Computed values

At the r2SCAN level, orthorhombic barium strontium zirconium oxide Ba₃SrZr₂O₈ (space group No. 38) (+3% [001] uniaxial strain, lateral dimensions fixed) shows an E_strained − E_unstrained of 8.053 meV/atom and a uniaxial stress (+ tensile, − compressive) of 5.208 GPa.

According to PBEsol, tetragonal Na-Mg-Au compound Na₄MgAu (space group No. 97) (ε_biax = +3% in the (110) plane) has a lattice strain perpendicular to the (110) planes of -1.747 %.

According to HSE06@PBE, tetragonal Ge₃SSe₂ (space group No. 139) has a calculated Eg of 0.00 eV.

At the r2SCAN level, spinel LiV₂O₄ (ε_biax = -1.5% in the (001) plane) shows a calculated density of 4.198 g/cc, an average nearest-neighbor distance ⟨dNN⟩ of 1.924 angstrom, a shortest Li nearest-neighbour distance of 1.910 angstrom, a longest Li bond length in the first coordination shell of 1.910 angstrom and a lattice strain perpendicular to the (001) planes of 1.489 %.

According to LDA, trigonal indium gallium aluminum selenide InGaAl₂Se₆ (space group No. 164) has a density of electronic states g(E) within roughly 0.2 eV on either side of the Fermi level of 0.371 states/eV per atom.

At the PBEsol0 level, rhombohedral beryllium zinc selenide Be₃ZnSe₄ (space group No. 160) shows a calculated minimum direct band gap of 4.557 eV.

According to r2SCAN, monoclinic SnMgSiGeN₄ (space group No. 8) ((001) plane strained biaxially by +2%, remaining dimensions unchanged) has an E_strained − E_unstrained of 8.561 meV/atom and an average in-plane stress (tensile positive) of 5.553 GPa.

At the r2SCAN level, triclinic Si₆C₄SnGe (space group No. 1) shows a cell length a of 3.194 angstrom, a length of lattice vector b of 5.659 angstrom, a c lattice constant of 9.226 angstrom, a calculated density of 4.122 g/cc, an average nearest-neighbor distance ⟨dNN⟩ of 2.004 angstrom and a shortest Sn nearest-neighbour distance of 2.473 angstrom.

According to HSE06, NbN (space group I41md) has a calculated minimum direct band gap of 1.203 eV.

According to PET-OMat-S (machine-learned potential), LaGa2 (space group P6/mmm) (-1.5% biaxial strain in the (0001) plane) has an average volume per atom of 23.7 Å³ per atom. Experimentally, unstrained LaGa2 (P6/mmm) has a volume of 23.72 Å³/atom (293 K, diffraction).

At the optB88-vdW level, rhombohedral YLiH₂F₂ (space group No. 160) shows an average volume per atom of 12.7 Å³ per atom.

According to r2SCAN, Rb2InCuCl6 (space group Fm-3m) (-1.2% biaxial strain in the (001) plane) (remark: doubtful: the gap is so narrow that the bands may be crossed or inverted) has a calculated minimum direct band gap of 0.050 eV.

At the EAM (force field) level, L12 Ni3Fe (space group Pm-3m) (at 5 GPa) (remark: without LO-TO splitting) shows an ω_max(Γ) of 468 cm⁻¹.

According to SevenNet-l3i5 (machine-learned potential), tetragonal magnesium zinc oxide MgZnO₂ (space group No. 115) (ε_biax = +2% in the (001) plane) has an E_strained − E_unstrained of 2.751 meV/atom and an average in-plane stress (tensile positive) of 1.732 GPa.

According to PBEsol, AuAlTi2O6 (space group Pmm2) has a conduction-band effective mass of 2.97 m_e.

According to PBE, cubic Mg₄Te₃Se (space group No. 215) (remark: without LO-TO splitting) has an ω_max(Γ) of 282 cm⁻¹.

According to PBE+D3(BJ), trigonal Hf₃S₃Te₂Se (space group No. 157) (-1% axial strain in the [112̄0] direction) has an E_strained − E_unstrained of 0.809 meV/atom and a uniaxial stress (+ tensile, − compressive) of -0.953 GPa.

At the HSE03 level, cubic cobalt magnesium aluminum oxide CoMgAl₄O₈ (space group No. 216) shows a net magnetic moment μ of 0.21 Bohr magnetons per atom.

According to PET-OMat-S (machine-learned potential), dhcp Au has an average volume per atom of 18.0 Å³ per atom. Experimentally, Au (Fm-3m) has a volume of 16.96 Å³/atom (diffraction).

According to PET-OMAD-S (machine-learned potential), monoclinic Sb₄SeTe₅ (space group No. 12) (-1% axial strain in the [100] direction) has an average volume per atom of 30.4 Å³ per atom.

At the PBE level, orthorhombic indium telluride InTe (space group No. 58) shows a formation energy per atom of -0.27 eV atom⁻¹. As measured, InTe (I4/mcm) has a formation enthalpy of -17.2 kcal/mol, or -0.373 eV/atom (298 K).

At the PET-OMat-S (machine-learned potential) level, Cu3Au-type PtNi₃ (8 GPa) shows a lowest zone-centre optic mode frequency (negative when imaginary) of 162.2 cm⁻¹.

According to PBEsol, monoclinic cadmium zinc oxide CdZn₄O₅ (space group No. 8) (ε_biax = -1.6% in the (001) plane) has an average volume per atom of 12.5 Å³ per atom.

At the PBEsol level, cubic silver lithium antimonide AgLi₂Sb (space group No. 225) shows a lowest zone-centre optic mode frequency (negative when imaginary) of 75.75 cm⁻¹.

According to PET-OMat-S (machine-learned potential), trigonal cadmium zinc telluride CdZnTe₂ (space group No. 156) (ε_biax = -0.8% in the (0001) plane) has a lowest zone-centre optic mode frequency (negative when imaginary) of 34.17 cm⁻¹.

At the PBE level, hexagonal tantalum molybdenum nitride Ta₂MoN₃ (space group No. 187) shows a density of electronic states g(E) within roughly 0.2 eV on either side of the Fermi level of 0.391 states/eV per atom.

At the PBEsol level, GaAlBi2 (space group P3m1) (-4.5% uniaxial strain along [0001]) shows an average volume per atom of 31.1 Å³ per atom.

At the GLLB-SC level, monoclinic Al₂Ga₂P₃As (space group No. 6) (0.5 GPa) shows a hole conductivity effective mass (directional harmonic mean) of 0.351 m_e.

At the PBEsol level, rhombohedral Cd₂AsCl (space group No. 160) shows a calculated Eg of 0.00 eV.

At the PBE level, monoclinic scandium indium aluminum nitride Sc₃In₂AlN₆ (space group No. 12) (ε_biax = +1.5% in the (001) plane) shows a cell length a of 14.04 angstrom, a length of lattice vector b of 3.265 angstrom, a c lattice constant of 6.319 angstrom, a calculated density of 5.577 g/cc, an average nearest-neighbor distance ⟨dNN⟩ of 2.207 angstrom and a shortest In nearest-neighbour distance of 2.297 angstrom.

According to HSE06, monoclinic MgSc₂GeO₆ (space group No. 14) (10 GPa) has a calculated minimum direct band gap of 6.559 eV.

According to PBEsol, tetragonal Zr-Au compound ZrAu₂ (space group No. 139) (lattice fixed to that of TiAu₂) has an average nearest-neighbor distance ⟨dNN⟩ of 2.783 angstrom and a ⟨dNN⟩ (Zr site, 10-fold coordination) of 2.804 angstrom.